Computed values

Cd3HgTe4 (P-43m) was studied in PBE+D3, where its volume equals 35 A^3/atom.
tetragonal SnHf<sub>2</sub>SiO<sub>8</sub> (I-4m2, no. 119) was studied in MACE-MPA-0+D3(BJ) (machine-learned potential), where its volume equals 12 A^3/atom.
monoclinic SnCdCu<sub>2</sub>TeS<sub>3</sub> (Cm, no. 8) was studied in DFT-PBEsol, where its volume equals 23 A^3/atom.
Within MACE-MPA-0 (machine-learned potential), fcc Cu is found to have a volume of 12 A^3/atom. In experiments on it, the volume is 11.50 Å³/atom (diffraction).
Within DFT-r2SCAN, B3 ZnO is found to have a volume of 12 A^3/atom. In experiments on ZnO (P63mc), the volume is 11.90 Å³/atom (293 K, diffraction).
orthorhombic ZrHf<sub>3</sub> (Imm2, no. 44) was studied in PET-OMAD-S (machine-learned potential), where its volume equals 22 A^3/atom.
Within DFT-PBE, Mn2FeSn (Ama2) is found to have a volume of 14 A^3/atom.
t-Te was studied in DFT (LDA), where its volume equals 31 A^3/atom. When it is measured, the volume is 33.99 Å³/atom (diffraction).
Within PET-OMat-S (machine-learned potential), orthorhombic MoWGeSi<sub>3</sub> (Amm2, no. 38) is found to have a volume of 14 A^3/atom.
beta-Ga2O3 (C2/m) was studied in DFT (LDA), where its volume equals 10 A^3/atom. As measured, Ga2O3 (C2/m) has a volume of 10.44 Å³/atom (273 K, diffraction).
Within DFT-r2SCAN, ScAl3N4 (Pm-3m) is found to have a volume of 9 A^3/atom.
monoclinic In<sub>4</sub>P<sub>3</sub>As (Cm, no. 8) was studied in DFT-r2SCAN, where its volume equals 26 A^3/atom.
Within PBE+D3, orthorhombic Si<sub>2</sub>As<sub>2</sub>O (Cmc2<sub>1</sub>, no. 36) is found to have a volume of 20 A^3/atom.
Within PBE+D3(BJ), orthorhombic MoWS<sub>4</sub> (Pmma, no. 51) is found to have a volume of 17 A^3/atom.
Within SevenNet-0 (machine-learned potential), tetragonal FeMnVTi (P4mm, no. 99) is found to have a volume of 12 A^3/atom.
monoclinic SnVS<sub>4</sub> (P2/m, no. 10) was studied in DFT (LDA), where its volume equals 19 A^3/atom.